Calculated properties

DFT-r2SCAN run on hexagonal FeCo₅Ge₃ [P6₃/mcm] finished: rigidity modulus = 57 GPa, Young's modulus = 156 GPa
DFT-r2SCAN run on tetragonal Cs₅Ge₃ [P-4b2], (100) face finished: work function φ = 1.51 eV
GW (G₀W₀@r2SCAN) run on NH4IO4 [I41/a], start: r²SCAN finished: computed band-gap energy = 6.12 eV
DFT-r2SCAN run on rhombohedral Ba₃As₁₄ [R-3m] finished: V/N = 72.7 Å³ per atom; vs measured: Ba3As14 (P21/c): volume 27.58 Å³/atom (diffraction)
DFT-r2SCAN run on monoclinic Ta₃Ru₈Sn₅ [C2/m] finished: density ρ = 12.38 g/cm³, decomposition energy ΔEd (compound minus competing phases) = 28 meV/atom, cohesive energy = 5.92 eV atom⁻¹, total DOS at the Fermi energy = 0.12 per eV per atom
DFT-r2SCAN run on monoclinic Cs₃Pb₄CuF₁₂ [P2/m], (001) face (remark: from the mean of two faces 1.2 eV apart; a learned potential puts a cut that couldn't be used 0.08 J/m² lower) finished: semi-local DFT ionization potential (IP) = 4.55 eV, electron affinity (semilocal DFT) = 1.40 eV
DFT-r2SCAN run on cubic Ru₃Sn₄Sb₃ [Im-3m] finished: bulk elastic modulus = 126 GPa
DFT-r2SCAN run on cubic PtCd₄ [Im-3m] finished: net magnetic moment μ = 0.00 μB/atom
r2SCAN+rVV10, against HSE06's band edges run on trigonal Rb₃As₂Br₉ [P-3m1], Br-site S finished: energy of the defect's acceptor level (E_VBM = 0) = 0.72 eV, ionization energy of the deepest defect level, measured from the nearer band edge = 0.72 eV
r2SCAN+rVV10 run on scheelite-type calcium molybdenum oxide [I4₁/a] finished: V/N = 12.8 Å³ per atom; vs measured: volume 12.98 Å³/atom (diffraction)
DFT-r2SCAN run on tetragonal RbFe₆Co₁₄Ga₁₀ [P-4m2] finished: density ρ = 7.66 g/cm³, decomposition energy ΔEd (compound minus competing phases) = 52 meV/atom, cohesive energy = 4.17 eV atom⁻¹, total DOS at the Fermi energy = 0.33 per eV per atom
DFT-r2SCAN run on tetragonal LaBi₂O₄Cl [P4/mmm] finished: rigidity modulus = 31 GPa, Young's modulus = 81 GPa